HSE06+D3 predicts that CuAs₂O₄ (space group P4₂/mbc, no. 135) has a magnetic moment per atom of 0.1 Bohr magnetons per atom. Experiment gives it a saturation moment per atom of 0.15 μB (tetragonal trippkeite (schafarzikite type), 1.85 K, SQUID magnetization).
RPA predicts that half-Heusler HfPdSn (space group F4̄3m, no. 216) (geometry: r2SCAN) (remark: from white Sn) has a formation energy from the elements of -0.8 eV/atom.
r2SCAN+D4 gives the Rh-Ga compound RhGa₃ (space group P4₂/mnm, no. 136) a mean atomic volume of 17 Å^3/atom. Measurements on RhGa3 (Cmc21) find a volume of 15.56 Å³/atom (diffraction).
HSE06+D3 gives AuCu3-type YbIn₃ a lattice parameter a of 4.542 Å. Experimentally, YbIn3 (Pm-3m) has a = 4.611 Å (diffraction).
DFT-r2SCAN predicts that tetragonal rutile SnO₂ (remark: the highest polar mode's) has a TO(Γ) frequency of 598 cm⁻¹.
DFT-PBE gives cesium chromium oxide (Cs₂CrO₄) (space group Pnma, no. 62) a mean atomic volume of 23 Å^3/atom. Experimentally, Cs2CrO4 (Pnma) has a volume of 20.71 Å³/atom (diffraction).
vdW-DF-cx gives γ-CuBr (space group F4̄3m, no. 216) a C33 of 58.6 GPa, a C44 of 16.2 GPa and a C66 of 16.2 GPa. As measured, CuBr (F-43m) has a C44 of 14.7 GPa.
r2SCANh gives X2 phase Y₂SiO₅ a computed direct gap E_g^dir of 6.31 eV. In experiments on it, the optical gap is 6.69 eV (8 K).
DFT-PBE gives the Y-Fe compound YFe₃ (space group R3̄m, no. 166) a local spin moment on Fe of 2.23 μB. In the lab, it shows an ordered moment of 1.77 μB (polycrystal, for Fe, 2 K, mean over Fe sites).
MS2 gives cubic BaF2 (space group Fm-3m) a C33 of 92.5 GPa, a C44 of 25.6 GPa and a C66 of 25.6 GPa. In experiments on BaF2 (Fm-3m), the C44 is 25.68 GPa (single crystal, 298 K).
RPBE predicts that HgSb₄S₈ (space group C2/c, no. 15) (remark: it relaxed far from the starting structure) has an electronic contribution to the dielectric constant of 3.99. Experimentally, HgSb4S8 (C2/c) has an electronic permittivity of 7 (livingstonite, 295 K).
BEEF-vdW predicts that the Gd-Ir compound GdIr₂ (space group Fd3̄m, no. 227) has a local spin moment on Gd of 6.98 μB.
DFT-r2SCAN predicts that Ba2YGaTe5 (space group Cmc21) has a lattice parameter a of 4.488 Å, a lattice parameter b of 20.445 Å and a lattice parameter c of 14.272 Å. As measured, Ba2YGaTe5 (Cmc21) has a = 4.441, b = 20.035, c = 14.053 Å (153 K, diffraction, on the paper's own axes).
vdW-DF3-opt2 gives alpha-SnSe (space group Pnma, no. 62) a computed bandgap of 0.5 eV. Measurements on SnSe (Pnma) find a band gap of 0.92 eV (single crystal, grown by chemical vapour transport).
r2SCAN+rVV10 gives CsSmGeSe₄ (space group P2₁2₁2₁, no. 19) a formation energy from the elements of -1.4 eV/atom.
optB86b-vdW predicts that sodium tungsten oxide (Na₂WO₄) (space group Fd3̄m, no. 227) has a mean atomic volume of 14 Å^3/atom. As measured, it has a volume of 13.59 Å³/atom (298 K, diffraction).